YNiAl (P-62m): calculated and measured properties

Lattice constant c
- expt.: 3.833 Å (single crystal, single-crystal X-ray diffraction)
- expt.: 3.845 Å (hexagonal ZrNiAl type, 300 K, powder XRD)
- calculated, revPBE: 3.863 Å
- calculated, DFT (LDA): 3.748 Å
- calculated, PBE+D3: 3.801 Å
- calculated, BLYP: 3.861 Å
- calculated, PBE0: 3.862 Å
- calculated, DFT-PBEsol: 3.868 Å
- calculated, r²SCANh: 3.866 Å
- calculated, vdW-DF3-opt2: 3.894 Å
- calculated, B3LYP: 3.89 Å
- calculated, DFT-PBE: 3.918 Å
- calculated, revPBE+D3: 3.875 Å
- calculated, LAK: 3.968 Å
- calculated, DFT-r2SCAN: 3.894 Å
- calculated, DFT-HSE06: 3.861 Å

Lattice constant a
- expt.: 7.045 Å (hexagonal ZrNiAl type, 300 K, powder XRD)
- expt.: 7.039 Å (single crystal, single-crystal X-ray diffraction)
- expt.: 7.04 Å (ZrNiAl type)
- calculated, r²SCAN0: 6.967 Å
- calculated, DFT-PBEsol: 6.876 Å
- calculated, vdW-DF2: 7.087 Å
- calculated, PBE0: 6.979 Å
- calculated, DFT-PBE: 6.962 Å
- calculated, DFT-r2SCAN: 6.936 Å
- calculated, DFT (LDA): 6.878 Å
- calculated, r²SCAN+D4: 6.997 Å
- calculated, BEEF-vdW: 6.965 Å
- calculated, rVV10: 6.977 Å
- calculated, vdW-DF3-opt2: 6.909 Å
- calculated, r²SCAN+D3: 6.975 Å
- calculated, revTPSS: 6.887 Å
- calculated, DFT-HSE06: 6.982 Å